We ran PET-OMat-S (machine-learned potential) on InZn<sub>2</sub>Hf<sub>3</sub> (space group P4/mmm) (+0.5% uniaxial strain parallel to [001]) and found that its lowest zone-centre optic mode frequency (negative when imaginary) is 60.82 cm⁻¹. When CoK<sub>2</sub>F<sub>2</sub>Br<sub>2</sub> (space group C2/m) (+2% equibiaxial strain in (001), other strain components zero) is calculated with CHGNet 0.3.0 (machine-learned potential), the lowest zone-centre optic mode frequency (negative when imaginary) is 42.92 cm⁻¹. When CrTaC (space group P3m1) ((11-20) biaxial strain, ε = +0.75%) is calculated with r2SCAN+SOC, the electronic DOS in a window of about ±0.2 eV centered on the Fermi energy is 0.437 states/eV per atom and the Fermi-surface average of v<sub>F</sub> is 3.956 10⁵ m/s. As measured, PdCu3 (Pm-3m) at ambient pressure has a volume of 12.56 Å³/atom (diffraction). We ran MEAM (force field) on L12 PdCu3 (space group Pm-3m) (at 3 GPa) and found that its atomic volume is 11.8 Å^3/atom. When TiNbGa2As2 (space group P4mm) (on the lattice of TiNbSi2As2) is calculated with LDA, the electronic DOS in a window of about ±0.2 eV centered on the Fermi energy is 0.436 states/eV per atom. When ZrTe (space group P-6m2) (+1.5% uniaxial strain along [11-20]) is calculated with CHGNet 0.3.0 (machine-learned potential) (remark: doubtful: it relaxed to a cell whose proportions differ from the given one's by over 8%), the lowest zone-centre optic mode frequency (negative when imaginary) is 110.7 cm⁻¹. When ordered ZnS<sub>0.8</sub>Se<sub>0.2</sub> (space group I-4) is calculated with PBEsol, the Θ<sub>D</sub> (elastic) is 336.3 K. We ran PBEsol on SnTlAgCl<sub>5</sub>F (space group P1) and found that its G<sub>H</sub> is 4.44 GPa, its Hill Young's modulus E<sub>H</sub> is 11.87 GPa, its highest phonon frequency at q = 0 for the cell used in the calculation is 463.8 cm⁻¹, its mixing energy relative to AgTlSnF<sub>6</sub> and AgTlSnCl<sub>6</sub> in the P312 structure is -11.57 meV/atom, its Hill-averaged Poisson ratio is 0.337 and its v<sub>L</sub> (polycrystal) is 2.052 km s⁻¹. We ran HSE06 on Cu<sub>4</sub>Ti (space group I4/m) and found that its atomic volume is 12.6 Å^3/atom. When NbZr<sub>3</sub>Hf<sub>2</sub>N<sub>6</sub> (space group P-62m) is calculated with SevenNet-l3i5 (machine-learned potential), the G<sub>H</sub> is 133.4 GPa, the Hill Young's modulus E<sub>H</sub> is 344.0 GPa, the C<sub>11</sub> is 445.1 GPa, the C<sub>12</sub> is 183.4 GPa, the C<sub>13</sub> is 175.1 GPa and the C<sub>33</sub> is 498.4 GPa. When V<sub>3</sub>ZrC<sub>4</sub> (space group Pmm2) is calculated with optB86b-vdW, the electronic DOS in a window of about ±0.2 eV centered on the Fermi energy is 0.569 states/eV per atom. We ran TASK on HfZrTiS6 (space group #8) (remark: doubtful) and found that its CBM effective mass is 0.86 m₀. We ran HSE06 on AlPd<sub>6</sub>Y (space group P4/mmm) (remark: doubtful: it includes the strain energy of another functional's geometry) and found that its heat of formation is -0.91 eV atom⁻¹. We ran PET-OMat-S (machine-learned potential) on AlAgSc<sub>2</sub> (space group P4/mmm) and found that its lowest zone-centre optic mode frequency (negative when imaginary) is 116.1 cm⁻¹. Measurements on Ge0.25Si0.75 (alloy, amorphous) find a thermal conductivity of 0.76 W/(m K) (film, differential 3-omega) and a thermal conductivity of 0.76 W/(m K) (298 K, cross-plane, sputtered film). We ran PBEsol on ordered Ge<sub>0.25</sub>Si<sub>0.75</sub> (space group P-4m2) (at 2 gigapascals) and found that its lowest zone-centre optic mode frequency (negative when imaginary) is 108.9 cm⁻¹, its orientation-averaged phonon thermal conductivity at 300 K is 71.90 W m-1 K-1, its lattice thermal conductivity perpendicular to the c axis at 300 K is 75.29 W m-1 K-1 and its direction-averaged lattice contribution to the thermal conductivity at 300 K with every element isotopically pure is 79.38 W m-1 K-1. We ran TPSS on Sr<sub>3</sub>BAsO<sub>3</sub> (space group P6<sub>3</sub>/mmc) and found that its theoretical lowest direct bandgap is 2.285 eV. We ran r2SCAN on Ga<sub>2</sub>PtSrSi (space group I4mm) (lattice fixed to that of SrPtAl<sub>2</sub>Si) and found that its electronic DOS in a window of about ±0.2 eV centered on the Fermi energy is 0.364 states/eV per atom, its direction-averaged Drude plasma frequency is 5.418 eV, its Drude ħω_p (ab-plane component) is 5.536 eV, its c-axis Drude plasma frequency is 5.174 eV, its mean ρ<sub>0</sub> × λ over crystal directions is 13.34 10⁻¹⁶ Ω m² and its bulk resistivity × MFP, basal plane is 12.64 10⁻¹⁶ Ω m². When Pb<sub>3</sub>HfO<sub>8</sub> (space group Immm) is calculated with r2SCAN, the theoretical density is 9.393 g/cm3, the average nearest-neighbor distance ⟨d<sub>NN</sub>⟩ is 2.115 Å, the cell parameter a is 6.733 Å, the cell length b is 6.977 Å, the unit-cell parameter c is 6.986 Å and the average bond length from Pb to its 6 closest atoms is 2.172 Å. When In<sub>2</sub>AsN (space group P4/mmm) is calculated with SevenNet-0 (machine-learned potential), the atomic volume is 20.0 Å^3/atom. When LuZr3In2 (space group P-3m1) (on the lattice of HfZr3In2) is calculated with HSE06 (remark: without LO-TO splitting), the highest-frequency Γ mode without LO–TO splitting is 212 cm⁻¹. Experimentally, GaSb (F-43m) has a band gap of 0.7 eV (cubic, 300 K). When zinc-blende GaSb (space group F-43m) is calculated with HSE06, the theoretical E<sub>gap</sub> is 0.75 eV. We ran GAM on Mg3Zn4Se7 (space group R3) and found that its atomic volume is 26.0 Å^3/atom. When InAuNiPd (space group Pmmm) ((001) biaxial strain, ε = -1%) is calculated with rev-vdW-DF2, the electronic DOS in a window of about ±0.2 eV centered on the Fermi energy is 0.274 states/eV per atom, the strain energy per atom is 2.110 meV/atom and the average in-plane stress (σ<sub>xx</sub> + σ<sub>yy</sub>)/2 (tensile > 0) is -2.167 GPa. We ran r2SCAN on ReCaF<sub>6</sub> (space group R-3) and found that its atomic volume is 16.5 Å^3/atom.